LiIrF5 (space group C2/c) / DFT (r2SCAN) / heat of formation: -2.10 eV per atom
rock-salt ScP (space group Fm-3m) / DFT (r2SCAN) / heat of formation: -1.69 eV per atom [experimental value: formation enthalpy -343 kJ/mol (298 K, Knudsen effusion at 1767-2209 K)]
Ni4TiGeO8 (space group F-43m, no. 216) / hybrid DFT (HSE06) / heat of formation: -1.94 eV per atom
alpha-beryllium hydride / r2SCAN+rVV10 / heat of formation: -0.10 eV per atom [experimental value: BeH2 (phase not stated): formation enthalpy -19 kJ/mol (298 K)]
Ba2OBr2 (space group Ibam) / DFT (r2SCAN) / heat of formation: -2.73 eV per atom
Ce2Ru2In (space group Cmmm, no. 65) / DFT (r2SCAN) / heat of formation: -0.49 eV per atom
scandium chromite (space group Pnma, no. 62) / hybrid DFT (HSE06) / heat of formation: -3.02 eV per atom
Mg2SeS (space group R-3m, no. 166) / DFT (r2SCAN) / heat of formation: -1.56 eV per atom